r2SCAN+rVV10 gives the (001) surface of Ag2InGaTe4 (I-42m) (ending in half a plane of Ag over 2 Te, from the bulk band edges) an IP of 4.72 eV.
hybrid DFT (HSE06) predicts that the (10-11) surface of PbNiF6 (R-3) (ending in half a plane of Ni over F, from the bulk band edges) has an IP of 10.66 eV.
hybrid DFT (HSE06) predicts that the (001) facet of PrMoO4Br (P-1, no. 2) (terminated by O over Br and Mo, from the bulk band edges) (remark: 4f levels left out) has an IP of 8.08 eV.
r2SCAN+rVV10 gives the (01-1) facet of Au2SnF8 (P-1, no. 2) (terminated by F over F and F, from the bulk band edges) an IP of 9.14 eV.
DFT (r2SCAN) predicts that the (101) surface of LiMgAsO4 (Pnma) (ending in half a plane of Li over 2 O, from the bulk band edges) has an IP of 6.54 eV.
r2SCAN+U predicts that the (010) facet of γ-cobalt metavanadate (terminated by 3 O over V, from the bulk band edges) has an IP of 7.49 eV.
r2SCAN+rVV10 gives the (001) surface of MgCd2ZnTe4 (I-4) (ending in Cd (out of MgCd) over 2 Te, from the bulk band edges) an IP of 5.42 eV.
hybrid DFT (HSE06) gives the (001) facet of Ba3SrS4 (P4/mmm, no. 123) (terminated by SrS over BaS, from the bulk band edges) an IP of 5.45 eV.
hybrid DFT (HSE06) gives the (100) facet of manganese metavanadate (C2/c, no. 15) (terminated by O over O, V and O, from the bulk band edges) an IP of 8.57 eV.
hybrid DFT (HSE06) predicts that the (001) facet of Sr2CuFeO3S (P4/nmm, no. 129) (terminated by half a plane of Cu over S, from the bulk band edges) has an IP of 5.58 eV.
r2SCAN+rVV10 gives the (110) facet of K3SbSe3 (P213, no. 198) (terminated by K over Se and 2 Se, from the bulk band edges) an IP of 3.56 eV.
r2SCAN+rVV10 predicts that the (10-11) facet of zinc telluride (P6422, no. 181) (terminated by half a plane of Zn over Zn and Te, from the bulk band edges) has an IP of 5.19 eV. Measurements on ZnTe (phase not stated) find an ionisation energy of 5.76 eV (photothreshold).
hybrid DFT (HSE06) gives the (100) surface of TiP2O7 (Pa-3) (ending in O over P, from the bulk band edges) an IP of 11.00 eV.
hybrid DFT (HSE06) gives the (01-11) surface of Ho2O2S (P-3m1) (ending in O over Ho, from the bulk band edges) (remark: 4f levels left out) an IP of 6.06 eV.
DFT (r2SCAN) gives the (130) facet of post-perovskite calcium stannate (terminated by CaO over 2 O, from the bulk band edges) an IP of 5.39 eV. In the lab, CaSnO3 (Pnma) shows an ionisation energy of 8.305 eV (film, 12 nm, in situ UPS).
hybrid DFT (HSE06) gives the (001) surface of NiPS3 (C2/m) (ending in 3 S over P, from the bulk band edges) an IP of 6.78 eV. As measured, NiPS3 (C2/m) has an ionisation energy of 6.2 eV (UV photoelectron spectroscopy).
hybrid DFT (HSE06) gives the (100) facet of TlBi2Cl7 (P-1, no. 2) (terminated by Cl over Tl and Cl, from the bulk band edges) an IP of 7.41 eV.
DFT (r2SCAN) predicts that the (20-1) facet of Cu2CdSnSeS3 (Cm, no. 8) (terminated by CdSnS2 over Cu2SeS, from the bulk band edges) has an IP of 5.15 eV.
r2SCAN+rVV10 predicts that the (11-1) surface of BaAgAsS3 (C2/m) (ending in half a plane of S over As, from the bulk band edges) has an IP of 5.90 eV.
r2SCAN+U+rVV10 predicts that the (110) facet of chromium tetrafluoride (C2/c, no. 15) (terminated by F over F, F, F, F and F, from the bulk band edges) has an IP of 9.39 eV.
hybrid DFT (HSE06) gives the (010) facet of Sr6Se5S (C2/m, no. 12) (terminated by Sr2Se2 over Sr2SeS, from the bulk band edges) an IP of 5.27 eV.
hybrid DFT (HSE06) predicts that the (100) facet of zirconium vanadate (Pa-3, no. 205) (terminated by O over V, from the bulk band edges) has an IP of 9.94 eV.
DFT (r2SCAN) gives the (100) facet of HP2-silicon disulfide (P21/c, no. 14) (terminated by half a plane of Si over 0.5 S (out of 2 S), 1.5 S (out of 2 S), half a plane of Si and S, from the bulk band edges) an IP of 6.62 eV.
hybrid DFT (HSE06) gives the (001) facet of BaMg2Se3 (Immm, no. 71) (terminated by BaSe over Mg, from the bulk band edges) an IP of 4.68 eV.